First-principles data

| Formula | Symmetry | Case | experimental value | Method | Remark | Result |
|---|---|---|---|---|---|---|
| Ag5Zn | Pmmm | - | - | DFT (LDA) | without LO-TO splitting | highest-frequency Γ mode without LO–TO splitting 204 cm^-1 |
| TeS2 | R-3m | - | - | evGW0@r2SCAN | - | calculated band gap E_g 0.74 eV |
| Pt8Ag | I4/mmm | - | - | PET-OMat-S (machine-learned potential) | - | c44 74.72 GPa; Hill-averaged Poisson ratio 0.392; longitudinal sound velocity v_l (polycrystalline) 3.875 km s⁻¹; aggregate shear-wave velocity V_S 1.633 km s⁻¹; Debye temperature Θ_D from the average sound velocity 219.3 K |
| KAlSiO4 | I-4 | - | - | RS-DDH | - | calculated minimum vertical band gap 8.670 eV |
| Cd2Mg2S3Te | R3m | - | - | DFT-r2SCAN | - | electron band mass 0.19 m₀ |
| LaTiO | P4/nmm | - | - | DFT (LDA) | - | calculated band gap E_g 0.00 eV |
| ordered Ge0.125Si0.875 | Pmm2 | - | - | DFT-r2SCAN | - | calculated band gap E_g 0.72 eV |
| La2Zr2O5Te2 | I4/mmm | - | - | DFT-PBEsol | - | lowest optical phonon frequency at Γ (imaginary shown as negative) 43.15 cm^-1 |
| MnNi2 | C2/m | - | - | BLYP | not the ground state; doubtful: it includes the strain energy of another functional's geometry | heat of formation -0.06 eV/atom |
| ordered Mg0.25Hg0.75Se | P-43m | - | - | DFT (LDA) | doubtful: it includes the strain energy of another functional's geometry | alloy formation enthalpy from the F-43m parent compounds MgSe and HgSe 13.00 meV atom⁻¹ |
| copper germanium telluride | Imm2 | uniaxial [001] strain of -1.5% | Cu2GeTe3 (Imm2): a = 4.212 Å (X-ray powder diffraction, on the paper's own axes); unstrained Cu2GeTe3 (tetragonal): density = 6.13 g/cm³ (X-ray density, X-ray diffraction) | DFT-r2SCAN | - | lattice parameter a 4.320 Å; b lattice parameter 12.70 Å; cell length c 5.843 Å; density 6.036 g/cm³; mean NN distance 2.563 Å; d_min(Ge–first shell) 2.614 Å |
| MnCu2Al3 | Cmmm | - | - | DFT-HSE06 | doubtful: it relaxed to a cell whose proportions differ from the given one's by over 8% | cell volume per atom 14.0 Å3/atom |
| CaNi4O8 | R-3m | - | - | HSE03 | - | maximum site-projected spin moment 1.731 μB |
| Ba2SrMn2O8 | R-3m | -0.75% equibiaxial strain in (0001) | - | DFT-HSE06 | - | lowest optical phonon frequency at Γ (imaginary shown as negative) -51.83 cm^-1 |
| SnSeS | I2_12_12_1 | - | - | r2SCAN+rVV10 | doubtful: it relaxed to a cell whose proportions differ from the given one's by over 8% | alloy formation enthalpy from the I-42d parent compounds SnSe2 and SnS2 2.826 meV atom⁻¹ |
| NbNi2Al | P4/mmm | - | - | DFT-PBEsol | - | bulk elastic modulus 194 GPa |
| Ga3B4P7 | I-4m2 | - | - | MACE-MPA-0 (machine-learned potential) | - | cell volume per atom 14.9 Å3/atom |
| CaAl2C2 | P-3m1 | - | - | DFT-PBEsol | - | bulk elastic modulus 130 GPa |
| Al5P2As3 | I-4m2 | at 3 GPa | - | DD-r2SCANH | - | calculated minimum vertical band gap 2.463 eV |
| Ca2Zn2SiGe | C2/m | - | - | DFT-HSE06 | - | calculated band gap E_g 0.00 eV |
| LaSb2O4Br | P4/mmm | - | - | DFT (LDA) | - | direction-averaged hole mass m_h (harmonic mean) 0.652 m₀; VRH shear modulus G 44.09 GPa; Young's modulus (Voigt–Reuss–Hill average) 112.0 GPa; c11 181.4 GPa; c12 86.47 GPa |
| CoAg7 | Fmmm | - | - | DFT (LDA) | - | density of states within about 0.4 eV of the Fermi energy 0.695 states/eV per atom; maximum site-projected spin moment 1.654 μB |
| MgCdSc8Zr2 | I4/mmm | - | - | DFT-PBEsol | - | density of states within about 0.4 eV of the Fermi energy 1.400 states/eV per atom; VRH shear modulus G 33.91 GPa; Young's modulus (Voigt–Reuss–Hill average) 86.35 GPa; highest Gamma-point phonon wavenumber of the calculated cell 259.5 cm^-1; alloy formation enthalpy from the P4/mmm parent compounds MgSc4Zr and CdSc4Zr -4.360 meV atom⁻¹; Hill-averaged Poisson ratio 0.273 |
| ordered Sn0.5Ge0.5O2 | I-4m2 | - | - | DFT-PBEsol | without LO-TO splitting | highest-frequency Γ mode without LO–TO splitting 782 cm^-1 |